{"formula": "hcp magnesium", "case": "+1% biaxial strain parallel to (0001)", "xc": "TPSS", "remark": "doubtful", "DOS within ~0.2 eV of EF [states/eV per atom]": 0.382}
{"formula": "ScVCr2O6", "sg": "R3", "xc": "PBEsol", "remark": "not the ground state", "average volume per atom [Å3/atom]": 10.1}
{"formula": "Mg5CaSe6", "sg": "#12", "case": "-0.8% biaxial strain parallel to (100)", "xc": "PBEsol", "average electron effective mass [m₀]": 0.34}
{"formula": "RhSn4", "sg": "P3121", "case": "at 0.5 GPa", "xc": "PBEsol", "DOS within ~0.4 eV of EF [states/eV per atom]": 0.333}
{"formula": "YAu2SnAl", "sg": "P4/nmm", "xc": "LDA", "remark": "doubtful", "DOS within ~0.2 eV of EF [states/eV per atom]": 0.300}
{"formula": "Mn2NbTe6", "sg": "#12", "case": "-1.6% biaxial strain parallel to (010)", "xc": "rVV10", "DOS within ~0.2 eV of EF [states/eV per atom]": 0.450, "electron spin polarization in an energy window around EF [%]": -36.55, "maximum site-projected spin moment [μB]": 2.491, "E_strain [meV/atom]": 2.991, "average in-plane normal stress (+ tensile, − compressive) [GPa]": -1.206}
{"formula": "CoFe3PtNi", "sg": "Pm", "xc": "PBEsol", "volumetric mass density [g/cm³]": 11.27, "average nearest-neighbor distance ⟨dNN⟩ [Å]": 2.425, "cell length a [Å]": 4.215, "b-axis lattice constant [Å]": 2.721, "length of lattice vector c [Å]": 6.252, "β (conventional cell) [degrees]": 99.20}
{"formula": "GdVO4", "sg": "I41/amd", "case": "-1.5% biaxial strain in the (100) plane", "xc": "PBEsol", "average volume per atom [Å3/atom]": 13.3, "experiment": "unstrained GdVO4 (I41/amd): volume 13.63 Å³/atom (diffraction)"}